Computed values

formula; space group; system; method; remark; result; experimental value
Ge7C; P-43m; neutral C vacancy (VC), periodic cell with 32 atoms; DFT (PBE); -; N(E) within ~0.4 eV of EF 0.300 states/eV per atom; -
(100) BAl2P2As surface; Imm2; 9.2 Å thick; PBE0@PBE; -; calculated VBM–CBM gap 2.34 eV; -
SnGeSe4; C2/m; isolated sheet, 3-layer stack; PBE+D3(BJ); -; "mean NN distance 2.612 angstrom; thickness d from the bottommost to the topmost atom 15.04 angstrom; mean layer spacing 5.951 angstrom"; -
ScNi6C2TeS; Pm; -; DFT (PBEsol); -; "mean bond length at the Te site for 4-fold coordination 2.600 angstrom; mean bond length at the S site for 4-fold coordination 2.233 angstrom"; -
(010) VMo3 surface; Cmmm; 6.6 Å thick; PET-OMAD-S (machine-learned potential); -; surface energy σ 3.01 J/m²; -
Zn2GeP2Cl2; C2; isolated sheet, thickness 1 layer; PBEsol+D3(BJ); doubtful; E_vac − E_CBM 3.85 eV; -
C15 HfW2; Fd-3m; Na substituting for Hf, 1 in 8; optB86b-vdW; -; N(E) within ~0.4 eV of EF 0.620 states/eV per atom; -
(110) rock-salt LaSb surface; Fm-3m; 11.4 Å thick; DFT (PBEsol); -; vacuum work function 3.59 eV; -
(010) Sn2Si3C2Ge3 surface; Cm; 3.8 Å thick; DFT (PBE); -; surface energy σ 0.62 J/m²; -
(11-20) Hf2Zr2C3N surface; R-3m; 8.2 Å thick; PET-MAD-S 1.6 (machine-learned potential); -; surface energy σ 3.53 J/m²; -
4H-Ag; P63/mmc; -; r2SCAN meta-GGA; -; volume per atom 17.3 Å³/atom; volume 18.04 Å³/atom (diffraction)
Au2Ni3Sn2; C2/m; -; AM05; doubtful: it includes the strain energy of another functional's geometry; E_form 0.06 eV atom⁻¹; -
(100) TiCd surface; P4/nmm; 8.6 Å thick; r2SCAN meta-GGA; doubtful: it includes the strain energy of another functional's geometry; surface energy σ 1.33 J/m²; -
GaBAsSb; R3m; (11-20) surface, 7.7 Å film; PBE+D3; -; calculated min. direct gap 0.991 eV; -
Mg2SSe; R3m; neutral H in an interstitial position (H_i), periodic cell with 32 atoms; SCAN; -; "net spin magnetic moment per cell 1 Bohr magnetons; highest spin moment of any atom 0.299 Bohr magnetons"; -
Au3Cu2BiIn2Sn; P3m1; -; DFT-LDA; doubtful: the cell and its end members may not have kept one structure; mixing enthalpy with respect to P3m1 Au3Bi3In2Sn and P3m1 Au3Cu3In2Sn 55.32 meV per atom; -